Calculated properties

As measured, Fe2TiO4 (alloy, Fd-3m) has a highest zone-centre phonon of 679 cm⁻¹ (Raman). monoclinic iron orthotitanate (Fe2TiO4) (C2/c) was studied in r²SCAN+U (remark: without LO-TO splitting), where its top optical phonon equals 673 cm⁻¹.